Simulation summary

Mn3Sn intermetallic (Pm-3m) was studied in r2SCAN+SOC (remark: not the ground state), where its N(E) within ~0.2 eV of E_F equals 1.059 states/eV per atom, its largest atomic spin magnetic moment equals 3.746 μ_B and its magnitude of the largest atomic orbital magnetic moment equals 0.007 μ_B. When Mn3Sn (P63/mmc) is measured, the ordered moment is 2.54 μB (single crystal, for Mn, single-crystal neutron diffraction at 300 K). Within r2SCAN+D3(BJ)+SOC, ordered CaSi0.25Ge0.75 (Cm) (remark: doubtful: it includes the strain energy of another functional's geometry) is found to have a ΔH_f of -0.75 eV atom⁻¹.